Q: What does LDA give for an isolated sheet of ScSbSe2Te (R3m) (layer number N = 1) (remark: doubtful)?
A: The conduction band minimum below the vacuum level is 4.94 eV.

Q: What does GGA-PBEsol give for the (100) surface of SnGeO4 (Cmmm) (9.7 Å film)?
A: The conduction band minimum below the vacuum level is 7.12 eV.

Task: estimate the HSE result for an isolated sheet of beta-H2NiO2 (3-layer slab).
Answer: conduction band minimum below the vacuum level 1.11 eV

Q: What does PBE+D3 give for the SnO2 (0001) surface (P3221) (d_slab = 10.6 Å)?
A: The conduction band minimum below the vacuum level is 5.59 eV.
In the lab, SnO2 (P42/mnm) shows an electron affinity of 4.5 eV.

Task: estimate the GGA-PBE result for the Mg2CdZnO4 (11-20) surface (P3m1) (d_slab = 8.4 Å).
Answer: conduction band minimum below the vacuum level 4.07 eV

Task: estimate the GGA-PBE result for the (110) surface of zinc-blende CuCl (F-43m) (5.7 Å film).
Answer: conduction band minimum below the vacuum level 3.84 eV

Q: What does HSE give for the MgCdZn2S4 (010) surface (Cm) (d_slab = 3.9 Å)?
A: The conduction band minimum below the vacuum level is 2.96 eV.

Task: estimate the RPBE result for the (11-20) surface of GeSiCSn (P3m1) (7.4 Å film).
Answer: conduction band minimum below the vacuum level 4.14 eV

Task: estimate the GGA-PBEsol result for the (100) surface of PdSeS (Pca21) (5.8 Å film).
Answer: conduction band minimum below the vacuum level 4.63 eV

Task: estimate the HSE06@PBE result for a sheet of 2H-MoTe2 (P63/mmc) (3 layers).
Answer: conduction band minimum below the vacuum level 3.56 eV
Experiment gives MoTe2 (P63/mmc) an electron affinity of 4.14 eV (film, 5.6 nm, UPS valence edge combined with the Tauc gap).

Task: estimate the HSE06@PBE result for the (10-10) surface of wurtzite GaAs (P63mc) (3.5 Å film).
Answer: conduction band minimum below the vacuum level 3.42 eV
Experimentally, GaAs (F-43m) has an electron affinity of 4.07 eV (300 K).

Task: estimate the GGA-PBE result for the Ge3Si (10-10) surface (P63mc) (H-terminated 10.4 Å slab).
Answer: conduction band minimum below the vacuum level 3.67 eV

Task: estimate the HSEsol result for the Al4PAs2Sb (11-20) surface (R3m) (d_slab = 8.1 Å).
Answer: conduction band minimum below the vacuum level 4.14 eV

Q: What does PBE+D3(BJ) give for the MgZn3S4 (100) surface (Pmn21) (d_slab = 3.8 Å)?
A: The conduction band minimum below the vacuum level is 2.51 eV.

Q: What does HSE give for the Pb2SnSe2Te (110) surface (I4/mmm) (d_slab = 12.2 Å) (remark: doubtful: the step to a band edge, which was taken from another method's bands, may not hold here)?
A: The conduction band minimum below the vacuum level is 3.40 eV.

Q: What does GGA-PBEsol give for the zincblende SiGe (110) surface (H-terminated 13.8 Å slab)?
A: The conduction band minimum below the vacuum level is 3.59 eV.